DFT results

| Compound | Space group | System | Method | Remark | Highest zone-center phonon frequency [cm-1] | experiment |
|---|---|---|---|---|---|---|
| TiNi2 | Fd-3m | uniaxially strained by -1.6% along [001] | PBEsol | without LO-TO splitting | 425 | - |
| GaSbSeTe2 | C2/m | constrained to the ScSbSeTe2 lattice | rVV10 | without LO-TO splitting | 172 | - |
| LiClF6 | R-3 | - | HSE06 | doubtful: it relaxed to a cell whose proportions differ from the given one's by over 8%; without LO-TO splitting | 665 | - |
| MoPt2 | Immm | uniaxially strained by -1% along [100] | PBEsol | without LO-TO splitting | 187 | - |
| Ba2Sc2P2C | I4/mmm | - | PBEsol | without LO-TO splitting | 446 | - |
| 2H-NbS2 | P63/mmc | +2.4% biaxial strain in the (0001) plane | rev-vdW-DF2 | without LO-TO splitting | 374 | unstrained NbS2 (3-layer polytype, R3m): highest zone-centre phonon = 450 cm⁻¹ (Raman spectroscopy) |
| Mg2SiGeSb4 | I-4 | - | r2SCAN | without LO-TO splitting | 331 | - |
| SbTaO4 | I41/a | - | PBEsol | without LO-TO splitting | 771 | - |